Simulation summary

| Compound | Space group | Case | Method | Result | experiment |
|---|---|---|---|---|---|
| CrB-type NbB | Cmcm | under uniaxial strain of -2% in the [100] direction | r2SCAN | unit-cell parameter a 3.230 Å; b lattice parameter 8.779 Å; cell parameter along the c axis 3.183 Å; volumetric mass density 7.631 g/cm3; mean nearest-neighbour (NN) spacing 2.142 Å; shortest bond length from Nb to its first coordination sphere 2.393 Å | NbB (Cmcm): a = 3.297, b = 8.722, c = 3.165 Å (on the paper's own axes); unstrained NbB (Cmcm): density = 7.5 g/cm³ (theoretical (X-ray) density) |
| Sc3NiGa2Al3 | P-62m | - | r2SCAN | unit-cell parameter a 6.620 Å; cell parameter along the c axis 4.037 Å; volumetric mass density 4.487 g/cm3; mean nearest-neighbour (NN) spacing 2.616 Å | - |
| Ru3Ni2Cu | P4mm | -0.75% equibiaxial strain in (001) | r2SCAN | unit-cell parameter a 2.614 Å; cell parameter along the c axis 10.81 Å; volumetric mass density 10.89 g/cm3; mean nearest-neighbour (NN) spacing 2.544 Å; shortest bond length from Ni to its first coordination sphere 2.482 Å; maximum first-shell Ni–neighbour separation r_max 2.614 Å | - |
| C4F6 | R-3m | pressurized to 4.5 GPa | HSE06+D3 | unit-cell parameter a 7.087 Å; cell parameter along the c axis 7.603 Å; volumetric mass density 2.441 g/cm3; mean nearest-neighbour (NN) spacing 1.308 Å; shortest bond length from C to its first coordination sphere 1.187 Å; maximum first-shell C–neighbour separation r_max 1.447 Å | - |
| BaSc2Te4O12 | P-1 | - | r2SCAN | unit-cell parameter a 5.642 Å; b lattice parameter 7.206 Å; cell parameter along the c axis 7.966 Å; volumetric mass density 4.798 g/cm3; mean nearest-neighbour (NN) spacing 1.932 Å; shortest bond length from Sc to its first coordination sphere 2.070 Å | - |
| MgV2O5 | Cmcm | pressurized to 6 GPa | r2SCAN | unit-cell parameter a 3.644 Å; b lattice parameter 9.779 Å; cell parameter along the c axis 10.78 Å; volumetric mass density 3.565 g/cm3; mean nearest-neighbour (NN) spacing 1.788 Å; shortest bond length from Mg to its first coordination sphere 1.983 Å | MgV2O5 (Cmcm): a = 3.692 Å (X-ray diffraction, on the paper's own axes) |
| GdSn3 | P4/mmm | - | PBEsol | unit-cell parameter a 4.649 Å; cell parameter along the c axis 4.643 Å; volumetric mass density 8.496 g/cm3; mean nearest-neighbour (NN) spacing 3.285 Å; shortest bond length from Gd to its first coordination sphere 3.285 Å; maximum first-shell Gd–neighbour separation r_max 3.287 Å | - |
| Ni3InSnS2 | R-3m | - | r2SCAN | unit-cell parameter a 5.398 Å; cell parameter along the c axis 13.33 Å; volumetric mass density 7.015 g/cm3; mean nearest-neighbour (NN) spacing 2.321 Å; shortest bond length from In to its first coordination sphere 2.714 Å; maximum first-shell In–neighbour separation r_max 2.714 Å | - |
| Au5Ag4Sb | P3m1 | at 8 GPa | r2SCAN | unit-cell parameter a 4.451 Å; cell parameter along the c axis 11.16 Å; volumetric mass density 13.34 g/cm3; mean nearest-neighbour (NN) spacing 2.685 Å; shortest bond length from Sb to its first coordination sphere 2.725 Å; maximum first-shell Sb–neighbour separation r_max 3.212 Å | - |
| NiAgCu6 | Pmm2 | +2% equibiaxial strain in (010) | r2SCAN | unit-cell parameter a 2.666 Å; b lattice parameter 8.283 Å; cell parameter along the c axis 4.492 Å; volumetric mass density 9.173 g/cm3; mean nearest-neighbour (NN) spacing 2.512 Å; shortest bond length from Ni to its first coordination sphere 2.467 Å | - |
| CdZn4S3Se2 | I-4m2 | - | PBEsol | unit-cell parameter a 3.917 Å; cell parameter along the c axis 27.99 Å; volumetric mass density 4.859 g/cm3; mean nearest-neighbour (NN) spacing 2.384 Å | - |
| ScTi5N6 | C2/m | - | r2SCAN | unit-cell parameter a 5.242 Å; b lattice parameter 9.076 Å; cell parameter along the c axis 5.242 Å; volumetric mass density 5.203 g/cm3; mean nearest-neighbour (NN) spacing 2.116 Å; conventional-cell β 109.5 deg | - |
| Al2InGa5As7Sb | Pm | +0.5% uniaxial strain along [001] | r2SCAN | unit-cell parameter a 7.077 Å; b lattice parameter 4.084 Å; cell parameter along the c axis 13.68 Å; volumetric mass density 4.967 g/cm3; mean nearest-neighbour (NN) spacing 2.483 Å; shortest bond length from Ga to its first coordination sphere 2.442 Å | - |
| BiSbSe3 | Cc | - | PBEsol | unit-cell parameter a 10.50 Å; b lattice parameter 7.449 Å; cell parameter along the c axis 7.257 Å; volumetric mass density 7.001 g/cm3; mean nearest-neighbour (NN) spacing 2.717 Å; conventional-cell β 108.3 deg | - |
| CoIn6 | P4/mmm | - | r2SCAN | unit-cell parameter a 4.464 Å; cell parameter along the c axis 8.115 Å; volumetric mass density 7.678 g/cm3; mean nearest-neighbour (NN) spacing 2.820 Å; shortest bond length from In to its first coordination sphere 2.686 Å; maximum first-shell In–neighbour separation r_max 3.399 Å | - |
| L12-ordered Fe3Pt | - | - | r2SCAN | unit-cell parameter a 3.743 Å; volumetric mass density 11.48 g/cm3; mean nearest-neighbour (NN) spacing 2.647 Å; shortest bond length from Pt to its first coordination sphere 2.647 Å; maximum first-shell Pt–neighbour separation r_max 2.647 Å | a = 3.87 Å (diffraction) |
| BaSrAg2Au2Sn2Se8 | P2 | +1% equibiaxial strain in (001) | HSE06 | unit-cell parameter a 7.084 Å; b lattice parameter 8.337 Å; cell parameter along the c axis 7.900 Å; volumetric mass density 6.078 g/cm3; mean nearest-neighbour (NN) spacing 2.604 Å; shortest bond length from Se to its first coordination sphere 2.450 Å | - |
| Ba4Sn3O10 | I4/mmm | - | r2SCAN | unit-cell parameter a 4.147 Å; cell parameter along the c axis 29.84 Å; volumetric mass density 6.895 g/cm3; mean nearest-neighbour (NN) spacing 2.237 Å | - |
| SiH4 | C2/c | pressurized to 2 GPa | r²SCAN+D3(BJ) | unit-cell parameter a 7.652 Å; b lattice parameter 3.939 Å; cell parameter along the c axis 7.671 Å; volumetric mass density 1.085 g/cm3; mean nearest-neighbour (NN) spacing 1.475 Å; ⟨d_NN⟩ (Si site, 4-fold coordination) 1.475 Å | - |
| Sc9Al3O2 | P-3m1 | - | PBEsol | unit-cell parameter a 6.171 Å; cell parameter along the c axis 7.565 Å; volumetric mass density 3.445 g/cm3; mean nearest-neighbour (NN) spacing 2.372 Å | - |
| TaCr3Al2C2 | P3m1 | - | r2SCAN | unit-cell parameter a 2.904 Å; cell parameter along the c axis 12.94 Å; volumetric mass density 7.291 g/cm3; mean nearest-neighbour (NN) spacing 2.159 Å | - |
| CrPt2In | P4/mmm | +2.4% equibiaxial strain in (001) | r2SCAN | unit-cell parameter a 4.223 Å; cell parameter along the c axis 3.713 Å; volumetric mass density 13.97 g/cm3; mean nearest-neighbour (NN) spacing 2.811 Å; shortest bond length from Cr to its first coordination sphere 2.811 Å; maximum first-shell Cr–neighbour separation r_max 2.986 Å | - |
| CsK2AsO4 | I-42m | under uniaxial strain of +1% in the [110] direction | HSE06 | unit-cell parameter a 6.420 Å; cell parameter along the c axis 8.014 Å; volumetric mass density 3.520 g/cm3; mean nearest-neighbour (NN) spacing 2.132 Å; shortest bond length from Cs to its first coordination sphere 3.251 Å; maximum first-shell Cs–neighbour separation r_max 3.361 Å | - |
| SnWS2Se2 | P-3m1 | - | r²SCAN+rVV10 | unit-cell parameter a 3.531 Å; cell parameter along the c axis 12.19 Å; volumetric mass density 6.618 g/cm3; mean nearest-neighbour (NN) spacing 2.555 Å | - |
| tetragonal tungsten bronze K3Li2Nb5O15 | P4/mbm | - | HSE06 | unit-cell parameter a 12.62 Å; cell parameter along the c axis 3.963 Å; volumetric mass density 4.399 g/cm3; mean nearest-neighbour (NN) spacing 2.076 Å; shortest bond length from Li to its first coordination sphere 2.091 Å; maximum first-shell Li–neighbour separation r_max 2.232 Å | K3Li2Nb5O15 (P4bm): density = 4.42 g/cm³ |
| rhombohedral WS2 | - | under uniaxial strain of +1.5% in the [1-100] direction | HSE06+D3 | unit-cell parameter a 3.177 Å; cell parameter along the c axis 18.85 Å; volumetric mass density 7.562 g/cm3; mean nearest-neighbour (NN) spacing 2.391 Å; shortest bond length from S to its first coordination sphere 2.391 Å; maximum first-shell S–neighbour separation r_max 2.404 Å | unstrained WS2 (3R, R3m): a = 3.16, c = 18.45 Å, density = 7.73 g/cm³ |
| Sr3MnN3 | P63/m | spins ferromagnetic | r2SCAN | unit-cell parameter a 7.677 Å; cell parameter along the c axis 5.254 Å; volumetric mass density 4.456 g/cm3; mean nearest-neighbour (NN) spacing 2.130 Å | Sr3MnN3 (P63/m): a = 7.642 Å |
| Au9CuAg2 | Cmmm | pressurized to 8 GPa | r2SCAN | unit-cell parameter a 3.961 Å; b lattice parameter 12.12 Å; cell parameter along the c axis 8.110 Å; volumetric mass density 17.51 g/cm3; mean nearest-neighbour (NN) spacing 2.791 Å; shortest bond length from Cu to its first coordination sphere 2.763 Å | - |
| Ta7Mo | P4/mmm | -1% equibiaxial strain in (001) | r2SCAN | unit-cell parameter a 4.595 Å; cell parameter along the c axis 6.659 Å; volumetric mass density 16.09 g/cm3; mean nearest-neighbour (NN) spacing 2.826 Å; shortest bond length from Ta to its first coordination sphere 2.814 Å; maximum first-shell Ta–neighbour separation r_max 3.411 Å | - |
| LaLiCdAs2 | P3m1 | -1.5% equibiaxial strain in (0001) | HSE06 | unit-cell parameter a 4.339 Å; cell parameter along the c axis 7.205 Å; volumetric mass density 5.770 g/cm3; mean nearest-neighbour (NN) spacing 2.741 Å; shortest bond length from Li to its first coordination sphere 2.655 Å; maximum first-shell Li–neighbour separation r_max 3.076 Å | - |
| SnGeBi4Te8 | Cm | - | r²SCAN+D3(BJ) | unit-cell parameter a 28.55 Å; b lattice parameter 4.359 Å; cell parameter along the c axis 7.557 Å; volumetric mass density 7.262 g/cm3; mean nearest-neighbour (NN) spacing 3.022 Å; conventional-cell β 95.10 deg | - |
| La2PdZnO6 | R-3 | - | PBEsol | unit-cell parameter a 5.661 Å; cell parameter along the c axis 13.15 Å; volumetric mass density 7.447 g/cm3; mean nearest-neighbour (NN) spacing 2.076 Å | - |